First-principles data

With HSE06, we obtain for Y3GaO6 in Cmc21 (+1% biaxial strain in the (001) plane) a calculated band gap of 5.3 eV. As measured, unstrained Y3GaO6 (Cmc21) has a band gap of 5.49 eV (powder, UV-visible absorption).
Calculations on tetragonal Ba4Zr3O10 in I4/mmm with r2SCAN yield a volume of 16 Å³ per atom.
With Stillinger-Weber (force field), we obtain for trigonal ordered HgSe0.8Te0.2 in P3m1 a lowest optical phonon at the zone centre (negative if imaginary) of 12.83 cm⁻¹.
Calculations on Ca4SnTe5 in I4/mmm (at 3 GPa) with HSE06 yield a calculated band gap of 0.8 eV.
Calculations on tetragonal Sc2CoAl in P4/mmm with MACE-MPA-0 (machine-learned potential) yield a bulk modulus of 89 GPa.
Calculations on cubic TiFe4Ir in F-43m (up-up-down-down spin configuration) with r2SCAN yield a net moment of 0.0 μB per atom.
Calculations on Ca2LaPt2PdGa3 in Amm2 (at 3 GPa) with PBEsol yield a density of states within about 0.2 eV of the Fermi level of 0.540 states/eV per atom.
Calculations on orthorhombic Mo2NbSnS8 in Amm2 (-0.8% uniaxial deformation along [001]) with r2SCAN+D3(BJ) yield a lattice constant a of 12.16 Å, a lattice constant b of 6.802 Å, a lattice constant c of 11.38 Å, a density of 4.656 g/cm³, a mean distance to the nearest neighbour of 2.437 Å and a shortest distance from Sn to its first shell of neighbours of 2.547 Å.